Computed values

Crystal & Symmetry & Case & lab value & Theory & Remark & Result \\
\hline
Pb2FeHgO4 & P4/mmm & - & - & GGA-PBEsol & - & density of states within about 0.2 eV of the Fermi level 0.311 states/eV per atom; spin polarisation near the Fermi level -73.02 %; largest spin moment on one atom 2.317 μB \\
BaCaTi2O6 & Fm-3m & - & - & r²SCAN & - & volume 12.1 Å³ per atom \\
Ti2Nb2CN3 & Pmmm & - & - & RPBE & doubtful: the k-mesh, or the interpolation on it, may be too coarse & density of states within about 0.2 eV of the Fermi level 0.403 states/eV per atom \\
HfZr2WF12 & R-3m & uniaxial strain ε = -1.5% along [1-100] & - & PET-OMat-S (machine-learned potential) & - & volume 18.8 Å³ per atom \\
WSnS2Te2 & Imm2 & -0.5% biaxial strain in the (100) plane & - & GGA-PBEsol & - & lattice constant a 7.031 Å; lattice constant b 8.257 Å; lattice constant c 11.31 Å; density 6.288 g/cm³; mean distance to the nearest neighbour 2.552 Å; shortest distance from Sn to its first shell of neighbours 2.621 Å \\
ThFe4Al8 & I4/mmm & - & ordered moment = 1 μB (powder, for Fe, 1.5 K, neutron diffraction) & r²SCAN & - & density of states within about 0.4 eV of the Fermi level 0.499 states/eV per atom; spin polarisation near the Fermi level -36.43 %; largest spin moment on one atom 1.913 μB \\
alpha-magnesium antimonide & - & - & formation enthalpy = -68 kcal/mol & PBEsol+D3(BJ) & - & energy of formation -0.37 eV per atom \\
Ag2CuSn & P21/m & (100) biaxial strain, ε = +4.5% & - & revPBE+SOC & - & density of states at the Fermi level 0.260 states/eV per atom \\
AlInGa2O6 & P-3m1 & (0001) biaxial strain, ε = -1% & - & GGA-PBEsol & - & strain normal to the (0001) plane 0.799 % \\
GaAl2N3 & C222 & (100) biaxial strain, ε = +2% & - & r²SCAN & - & hole mass (harmonic mean over directions) 0.603 m_e; energy relative to the unstrained cell 7.453 meV/atom; mean in-plane stress, positive in tension 5.439 GPa \\
SnSiO4 & P21/c & - & - & GLLB-SC & - & hole mass (harmonic mean over directions) 1.418 m_e \\
Cs2FeGaS4 & C2 & - & - & DFT-LDA & - & net moment 0.00 μB per atom \\